According to HSE06, Zn$_\text{Ga}$ in GaAl$_{2}$B$_{2}$N$_{5}$ in Imm2, No. 44 (1 in 5) has a calculated largest energy gap near the Fermi level of 2.920 eV, a calculated energy separation between the highest filled and lowest empty states of 0.913 eV, a net magnetic moment of the simulation cell (spin only) of 1 Bohr magnetons and a max. atomic spin moment m$_{s}$ of 0.284 Bohr magnetons.
At the r2SCAN+D3(BJ)-ATM level, As substituting for O (3-fold site) in Ba3WO6 in C2/m (1 in 24) shows a calculated largest energy gap near the Fermi level of 1.090 eV and a calculated energy separation between the highest filled and lowest empty states of 1.090 eV.
According to HSE06, GeSi$_{5}$ in P2, No. 3 has a calculated largest energy gap near the Fermi level of 1.030 eV and a calculated energy separation between the highest filled and lowest empty states of 1.030 eV.
At the PBEsol level, neutral P$_\text{Zn}$ in Zn$_{2}$PBr in P$\bar{4}$m2, No. 115 (32-atom cell) (remark: doubtful) shows a calculated largest energy gap near the Fermi level of 0.379 eV.
At the PBEsol level, H$_\text{O}$ (2-fold site) in Ba$_{3}$CaGe$_{2}$O$_{8}$ in P$\bar{3}$m1, No. 164 (1 in 16) shows a calculated largest energy gap near the Fermi level of 3.334 eV and a calculated energy separation between the highest filled and lowest empty states of 0.422 eV.
According to PBE0-1/3, neutral Vac$_\text{Hf}$ in hafnium zirconate in I4$_{1}$md, No. 109 (48-atom cell) (remark: doubtful) has a calculated largest energy gap near the Fermi level of 3.936 eV.
At the DD-RSH-CAM level, W$_\text{Cr}$ in scheelite-type strontium chromate(VI) (1 in 4) shows a calculated largest energy gap near the Fermi level of 6.087 eV and a calculated energy separation between the highest filled and lowest empty states of 6.087 eV. Measurements on undoped SrCrO4 (P21/c) find a band gap of 2.44 eV (powder, UV-visible diffuse reflectance).
According to HSE06, K2MgC2O6 in R-3m has a calculated largest energy gap near the Fermi level of 6.238 eV and a calculated energy separation between the highest filled and lowest empty states of 6.238 eV.
According to r2SCAN+D3(BJ)-ATM, Cd3Zn2SSe4 in Cm has a calculated largest energy gap near the Fermi level of 1.183 eV and a calculated energy separation between the highest filled and lowest empty states of 1.183 eV.
At the r2SCAN level, BeCu$_{2}$SiSe$_{4}$ in I$\bar{4}$2m, No. 121 shows a calculated largest energy gap near the Fermi level of 0.998 eV and a calculated energy separation between the highest filled and lowest empty states of 0.998 eV.
At the HSE06 level, W$_\text{Ag}$ in orthorhombic AgCNS (12.5% W) (remark: doubtful: a hybrid seldom loses a moment, so this one has probably kept a false state from its start) shows a calculated largest energy gap near the Fermi level of 1.763 eV, a calculated energy separation between the highest filled and lowest empty states of 0.000 eV, a net magnetic moment of the simulation cell (spin only) of 0.000 Bohr magnetons and a max. atomic spin moment m$_{s}$ of 0.000 Bohr magnetons. Measurements on AgCNS (C2/c) find a band gap of 3.4 eV (powder, nanostructure, diffuse reflectance).
At the BEEF-vdW level, silicon-site vanadium in orthorhombic zinc silicon nitride in Pna2$_{1}$, No. 33 (1 in 8) (remark: doubtful) shows a calculated largest energy gap near the Fermi level of 2.095 eV.
According to SCAN, PbCdSnS$_{3}$ in P3m1, No. 156 has a calculated largest energy gap near the Fermi level of 0.635 eV and a calculated energy separation between the highest filled and lowest empty states of 0.635 eV.
At the DD-RSH-CAM level, a neutral Se-on-Ru antisite in RuSeTe in P213 (24-atom cell) shows a calculated largest energy gap near the Fermi level of 0.257 eV and a calculated energy separation between the highest filled and lowest empty states of 0.072 eV.
According to DD-RSH-CAM, gallium orthotantalate in Pbcn, No. 60 has a calculated largest energy gap near the Fermi level of 5.838 eV and a calculated energy separation between the highest filled and lowest empty states of 5.838 eV. Experimentally, GaTaO4 (P2/c) has a band gap of 4.61 eV (powder, diffuse reflectance).
According to HSE06, Ge substituting for Ga in CdGaSbS in R3m (1 in 7) has a calculated largest energy gap near the Fermi level of 0.739 eV and a calculated energy separation between the highest filled and lowest empty states of 0.000 eV.